InGaN2 (indium gallium nitride) [R3m] was studied in PBEsol, where its lowest optical phonon at the zone centre (negative if imaginary) equals 102.7 cm⁻¹, its mean lattice thermal conductivity at 300 K equals 71.12 W/(m K), its lattice thermal conductivity across the c axis at 300 K equals 75.37 W/(m K), its lattice thermal conductivity along the c axis at 300 K equals 62.62 W/(m K) and its mean lattice thermal conductivity at 300 K with a single isotope of each element equals 74.50 W/(m K).
TiWN (titanium tungsten nitride) [P4/nmm] was studied in PBE, where its volume equals 12.1 Å³/atom.
Within optB86b-vdW, MoVN2 (molybdenum vanadium nitride) [P-6m2] is found to have a volume of 9.3 Å³/atom.
Within PBEsol+D3(BJ), Na5Li3Te4 [P-43m] is found to have a longitudinal speed of sound in a polycrystal of 3.504 km/s, a transverse speed of sound in a polycrystal of 1.886 km/s and an elastic Debye temperature of 209.1 K.
Within r2SCAN, anatase TiO2 (at 2.5 GPa) is found to have a hole mass (harmonic mean over directions) of 1.436 m_e. When TiO2 (anatase, I41/amd) at ambient pressure is measured, the hole mass is 0.8 m_e (298 K).
the Rh-Pt-Ru-Al compound RhPtRuAl3 [P4mm] was studied in r2SCAN, where its density of states within about 0.2 eV of the Fermi level equals 0.202 states/eV per atom.
the Co-Ni-Al compound CoNiAl2 [P4/mmm] was studied in revTPSS, where its net moment equals 0.20 μB/atom.
Lu [P63/mmc] was studied in PBEsol, where its density of states within about 0.2 eV of the Fermi level equals 1.586 states/eV per atom, its mean Fermi velocity equals 3.337 10⁵ m/s, its shear modulus (Hill average) equals 35.84 GPa, its Young's modulus (Hill average) equals 86.94 GPa, its elastic constant C11 equals 99.87 GPa and its elastic constant C12 equals 29.48 GPa. Experimentally, Lu (P63/mmc) has a shear modulus of 27.1 GPa, a Young's modulus of 69.4 GPa (polycrystal, 300 K), a C11 of 88.96 GPa (hcp, single crystal, 147.4 K) and a C12 of 32 GPa (hcp, single crystal, 300 K).
β-SrBr2 [Fm-3m] was studied in PBEsol, where its volume equals 32.6 Å³/atom. Experimentally, SrBr2 (P4/n) has a volume of 32.22 Å³/atom (diffraction).
Within GLLB-SC, Ca2ZnN2 (calcium zinc nitride) [I4/mmm] is found to have a calculated smallest direct gap of 2.510 eV. As measured, it has a smallest direct gap of 1.9 eV (crystalline Ca2ZnN2, powder).
Within PBEsol, rocksalt NbC [Fm-3m] (+3% biaxial (001) strain at constant perpendicular cell length) is found to have a mean distance to the nearest neighbour of 2.225 Å, a shortest distance from Nb to its first shell of neighbours of 2.225 Å and a longest distance from Nb to its first shell of neighbours of 2.292 Å.
Within PBEsol, NaNCO [R3m] ((0001)-plane biaxial strain: +1.5%) is found to have a hole mass (harmonic mean over directions) of 2.510 m_e, an energy relative to the unstrained cell of 0.463 meV/atom and a mean in-plane stress, positive in tension of 0.547 GPa.
wurtzite InSb [P63mc] (started as wurtzite) was studied in PET-OMAD-S (machine-learned potential) (remark: without LO-TO splitting), where its top optical phonon equals 174 cm-1. In experiments on InSb (zincblende, F-43m), the highest zone-centre phonon is 179.6 cm⁻¹ (300 K, polarized micro-Raman).
griceite (LiF) was studied in GLLB-SC, where its calculated band gap equals 15.00 eV. Measurements on LiF (Fm-3m) find a band gap of 14.2 eV.
A15 Mo3Si [Pm-3n] was studied in LAK, where its volume equals 15.1 Å³/atom. Experiment gives Mo3Si (Pm-3n) a volume of 14.61 Å³/atom (diffraction).
Within HSE06, YAlN2 (yttrium aluminum nitride) [P3m1] is found to have a calculated smallest direct gap of 3.624 eV.